DFT results

## FePt2Hg (No. 123), in the FePt2Zn lattice
DFT-HSE06 results
net moment: 1.0 μB per atom

## MnGa (Pm-3m)
DFT-r2SCAN results
net moment: 1.7 μB per atom

## CrAu3 (No. 221)
rVV10 results
net moment: 1.1 μB per atom

## Fe2Rh6AlGa3 (No. 107)
DFT-PBEsol results
net moment: 0.7 μB per atom

## Mn2CoZn (P4mm), at 10 GPa
HSE12s results
net moment: 2.7 μB per atom

## cubic perovskite SrFeO3 (Pm-3m)
DFT (LDA) results
net moment: 0.6 μB per atom
measured: saturation moment per atom = 0.7 μB (in a saturating field, 4 K, pulsed-field magnetization along [111])

## TiIrCoAl (No. 216)
MS-PBEl results
net moment: 0.2 μB per atom

## Ce2FeCo3P4 (No. 21)
PBEsol+SOC results
net moment: 0.2 μB per atom